[PET-OMat-S (machine-learned potential)] WAl3N4 [P2/m] (remark: without LO-TO splitting): ω_max(Γ) = 687 cm-1
[PBE] BaCaTa2O6 [No. 121]: density of states within about 0.2 eV of the Fermi energy = 0.251 states/eV per atom
[LDA] hafnium germanate [No. 65]: lowest optical phonon frequency at Γ (imaginary shown as negative) = 106.4 cm-1
[PBEsol] CdBeF4 [Cmmm]: electron effective mass = 0.52 m0
[r2SCAN] Fe5CdO8 [I-4m2]: maximum spin magnetic moment on a single atom = 4.080 μB
[r2SCAN] Ge4C [No. 119]: formation energy from the elements = 0.42 eV/atom
[HSE06@PBE] Pb3ZrHf2O9 [No. 123], 2.5 GPa: theoretical energy band gap = 3.49 eV
[PET-OMat-S (machine-learned potential)] MgCuO2 [No. 26]: volume = 12.0 Å3/atom
[MACE-MPA-0 (machine-learned potential)] ZrPCl [No. 115], 0.5 GPa: volume = 22.7 Å3/atom
[HSE06@PBE] MgZnO2 [R-3m], +1.6% biaxial strain in the (0001) plane: theoretical E_g (direct) = 4.627 eV; vs measured: MgZnO2 (alloy, P63mc): band gap 4.5 eV (film)
[PBE+D3(BJ)] InGaPAs [R3m]: formation energy from the elements = -0.27 eV/atom
[PET-MAD-S 1.6 (machine-learned potential)] SnGeSeTe [No. 123]: volume = 27.3 Å3/atom
[MACE-MPA-0 (machine-learned potential)] TiNbO4 [I-4m2], +3% uniaxial strain along [001]: volume = 12.7 Å3/atom
[PET-OMAD-S+D3(BJ) (machine-learned potential)] HfPtSe4 [No. 10], 2 GPa: volume = 19.9 Å3/atom
[PET-OMat-S (machine-learned potential)] NaGeI3 [R3m]: formation energy from the elements = -0.74 eV/atom
[PW91] NbTiV2O8 [No. 44] (remark: doubtful: it includes the strain energy of another functional's geometry): formation energy from the elements = -2.67 eV/atom
[PBE+D3(BJ)] CrBr2 [P-1], -0.5% biaxial strain in the (001) plane: unit cell dimension a = 3.550 angstrom, b-axis lattice constant = 3.869 angstrom, lattice parameter c = 6.219 angstrom, ρ = 4.601 g cm⁻³, mean NN distance = 2.515 angstrom, shortest Cr nearest-neighbour distance = 2.515 angstrom; vs measured: unstrained CrBr2 (monoclinic, C2/m): density 4.36 g/cm³
[PBE] Co2NiGaN [No. 123]: density of states within about 0.2 eV of the Fermi energy = 0.648 states/eV per atom, spin polarisation of the electronic states near the Fermi level = -17.86 %, maximum spin magnetic moment on a single atom = 0.686 μB
[r²SCAN+rVV10] W2MoO9 [Cmmm], +3% biaxial strain in the (100) plane: theoretical E_g (direct) = 1.258 eV
[PBEsol] InGaAsSb [Pm]: unit cell dimension a = 7.473 angstrom, b-axis lattice constant = 4.316 angstrom, lattice parameter c = 10.57 angstrom, ρ = 5.570 g cm⁻³, mean NN distance = 2.558 angstrom, β (conventional cell) = 90.01 °
[LDA] CdSnO2 [No. 99]: formation energy from the elements = -1.24 eV/atom
[PBE] rock-salt ytterbium telluride (remark: 4f levels left out): theoretical E_g (direct) = 2.458 eV
[PBE] cupric oxide [No. 131]: density of states within about 0.2 eV of the Fermi energy = 0.555 states/eV per atom, mean Fermi speed = 2.986 10⁵ m/s
[HSE06] Ge3Si [No. 160], -2% biaxial strain parallel to (10-10): theoretical energy band gap = 0.80 eV
[r2SCAN] FeCoNi [I4mm] (remark: doubtful: it includes the strain energy of another functional's geometry): formation energy from the elements = -0.04 eV/atom
[PBE+U] MgNi4O6 [No. 63]: formation energy from the elements = -1.42 eV/atom
[PBE] FeOsBi2I2 [No. 10]: density of states within about 0.2 eV of the Fermi energy = 0.660 states/eV per atom, spin polarisation of the electronic states near the Fermi level = -4.30 %, maximum spin magnetic moment on a single atom = 0.974 μB
[PBE] RuCoSi4 [P4/mmm]: density of states within about 0.2 eV of the Fermi energy = 0.443 states/eV per atom
[r2SCAN] K2CdZnSb2 [No. 187]: elastic modulus C33 = 25.68 GPa, elastic modulus C44 = 11.73 GPa, polycrystalline Poisson's ratio ν (Hill average) = 0.219, longitudinal sound velocity v_l (polycrystalline) = 3.451 km/s, transverse acoustic velocity v_T in polycrystalline form = 2.069 km/s, θ_D from elastic constants = 212.2 K
[PBE] CdSiN2 [No. 160], 16 GPa: lowest optical phonon frequency at Γ (imaginary shown as negative) = 98.87 cm-1
[LDA] rhombohedral NdOF [R-3m]: maximum spin magnetic moment on a single atom = 2.974 μB
[PBEsol] BaO [P4/nmm]: harmonic mean of the directional hole effective masses = 1.596 m0